How well do first-principles methods describe Mn2SiS4 (Pnma)?

Volume: calculated: DFT (PBEsol) 18.33 Å³/atom | lab: 20.00 Å³/atom (diffraction)